Benchmark for α-Zn2P2O7 (C2/c)

Volume. Measurements give 11.02 Å³/atom (350 K, diffraction). Calculations give 11.07 Å³/atom with r2SCAN.